DFT results

[MACE-MPA-0 (machine-learned potential)] tetragonal Mg3HfNi4 [P4/mmm]: E_f = -0.25 eV per atom
[DFT-LDA] monoclinic Pb6Sn6S8TeSe3 [Cm] (remark: doubtful: it includes the strain energy of another functional's geometry): E_f = -0.49 eV per atom
[SCAN+rVV10] tetragonal CdSn4Se5 [I4/mmm] (remark: doubtful: it includes the strain energy of another functional's geometry): E_f = -0.41 eV per atom
[rVV10] rhombohedral NbSn2S6 [R-3]: E_f = -0.67 eV per atom
[r²SCAN+SOC] monoclinic Cs2SnZn2Te4 [C2/m] (remark: doubtful: it includes the strain energy of another functional's geometry): E_f = -0.77 eV per atom
[DFT (PBEsol)] orthorhombic HfVZrCrN4 [Pmm2]: E_f = -1.33 eV per atom
[DFT (PBEsol)] orthorhombic MgZrN2 [Pnma]: E_f = -1.43 eV per atom
[DFT (PBEsol)] orthorhombic Sc4N2Te3 [Pnma]: E_f = -1.49 eV per atom
[PET-OMAD-S (machine-learned potential)] monoclinic WGeAs [C2/m]: E_f = -0.07 eV per atom
[vdW-DF-cx] orthorhombic barium monosilicide (BaSi) [Pnma] (remark: doubtful: it includes the strain energy of another functional's geometry): E_f = -0.52 eV per atom [observed: BaSi (Cmcm): formation enthalpy -100.2 kJ/mol (powder, Knudsen effusion vapour pressures)]
[SevenNet-l3i5 (machine-learned potential)] tetragonal HfNi2Si2 [I4/mmm]: E_f = -0.77 eV per atom
[r2SCAN meta-GGA] monoclinic V5Mo2 [C2/m]: E_f = -0.09 eV per atom
[HSE06 hybrid DFT] tetragonal TiGeSe4 [I41/a] (remark: doubtful: it includes the strain energy of another functional's geometry): E_f = -0.50 eV per atom
[r2SCAN meta-GGA] SrRuIrSi2 [I-4m2]: E_f = -0.87 eV per atom
[DFT (PBEsol)] orthorhombic Pd2Cd3In3 [Amm2] (remark: doubtful: it relaxed to a cell whose proportions differ from the given one's by over 8%): E_f = -0.28 eV per atom
[BLYP] rhombohedral Ni3Al3Ga [R-3m] (remark: doubtful: it includes the strain energy of another functional's geometry): E_f = -0.45 eV per atom
[r2SCAN meta-GGA] tetragonal Mo8Ru [I4/mmm]: E_f = 0.07 eV per atom
[PET-OMat-S (machine-learned potential)] monoclinic TiNb2Si5Ge [C2]: E_f = -0.50 eV per atom
[DFT (PBEsol)] TaMoN [R3m]: E_f = -0.60 eV per atom
[AM05] monoclinic Co2AuAgSn4 [C2/m] (remark: doubtful: it includes the strain energy of another functional's geometry): E_f = -0.10 eV per atom
[DFT-LDA] tetragonal FeCoPt2 [I4/mmm] (remark: doubtful: it includes the strain energy of another functional's geometry): E_f = -0.10 eV per atom
[r2SCAN meta-GGA] tetragonal ScZr5Ru4 [P4/mmm]: E_f = -0.54 eV per atom
[SevenNet-l3i5 (machine-learned potential)] tetragonal BaBiS2F [P4/nmm]: E_f = -1.78 eV per atom
[MS-PBEl] monoclinic Hf5Ti3C8 [C2/m] (remark: doubtful: it includes the strain energy of another functional's geometry): E_f = -0.43 eV per atom